Within DFT (PBEsol), orthorhombic C4 Si3 Sn1 (space group Amm2) (+1.6% uniaxial strain along [100]) (remark: without LO-TO splitting) is found to have a highest optical phonon frequency at Γ of 831 cm⁻¹.

A two-dimensional (2D) nanosheet of Te2 Ti1 was studied in PET-MAD-S 1.6 (machine-learned potential) (remark: without LO-TO splitting), where its highest optical phonon frequency at Γ equals 278 cm⁻¹.

Within MACE-MPA-0 (machine-learned potential), tetragonal Fe3 Pd1 Pt1 (space group P4mm) (remark: without LO-TO splitting) is found to have a highest optical phonon frequency at Γ of 234 cm⁻¹.

Cs2PNO6 (space group Pm) was studied in SevenNet-0 (machine-learned potential) (remark: without LO-TO splitting), where its highest optical phonon frequency at Γ equals 1321 cm⁻¹.

Within MACE-MPA-0 (machine-learned potential), orthorhombic Hf2 O6 Sn1 Sr1 (space group Amm2) (remark: without LO-TO splitting) is found to have a highest optical phonon frequency at Γ of 751 cm⁻¹.

Within PET-MAD-S 1.6 (machine-learned potential), half-Heusler MgAuSn (space group F-43m) (at 4.5 GPa) (remark: without LO-TO splitting) is found to have a highest optical phonon frequency at Γ of 238 cm⁻¹.

monoclinic Pd1 Pt1 Si2 (space group P2$_{1}$/m) (-3% biaxial strain in the (010) plane) was studied in PET-OMat-S (machine-learned potential) (remark: without LO-TO splitting), where its highest optical phonon frequency at Γ equals 396 cm⁻¹.

Within SevenNet-0 (machine-learned potential), a two-dimensional (2D) nanosheet of Mo3 S4 Se2 (+1% biaxial strain in its plane) (remark: without LO-TO splitting) is found to have a highest optical phonon frequency at Γ of 422 cm⁻¹.

trigonal Ga1 In1 N2 (space group P3m1) (-1% biaxial strain in the (0001) plane) was studied in DFT (PBEsol) (remark: without LO-TO splitting), where its highest optical phonon frequency at Γ equals 656 cm⁻¹.

Within DFT (PBEsol), InAl3N4 (space group P3m1) (remark: without LO-TO splitting) is found to have a highest optical phonon frequency at Γ of 807 cm⁻¹.

wurtzite BP was studied in GFN1-xTB (tight binding) (remark: without LO-TO splitting), where its highest optical phonon frequency at Γ equals 789 cm⁻¹. Experimentally, BP (zinc blende, F-43m) has a highest zone-centre phonon of 794 cm⁻¹ (300 K, Raman scattering).

rhombohedral Cd1 Se1 Te1 Zn1 (space group R3m) (+1% uniaxial strain along [1-100]) was studied in PET-MAD-S 1.6 (machine-learned potential) (remark: without LO-TO splitting), where its highest optical phonon frequency at Γ equals 203 cm⁻¹.

trigonal Au2 Cr1 O4 Sc1 (space group P$\bar{3}$m1) was studied in MACE-MPA-0 (machine-learned potential) (remark: without LO-TO splitting), where its highest optical phonon frequency at Γ equals 628 cm⁻¹.

Within DFT (PBE), rhombohedral Al2 Ga1 In1 O6 (space group R3) (remark: without LO-TO splitting) is found to have a highest optical phonon frequency at Γ of 665 cm⁻¹.

tetragonal Li12 Mo1 N8 Te1 (space group P$\bar{4}$m2) was studied in PET-OMat-S (machine-learned potential) (remark: without LO-TO splitting), where its highest optical phonon frequency at Γ equals 842 cm⁻¹.

Within r2SCAN meta-GGA, tetragonal ZrOS (space group P4/nmm) (+2% biaxial strain in the (001) plane) (remark: without LO-TO splitting) is found to have a highest optical phonon frequency at Γ of 543 cm⁻¹.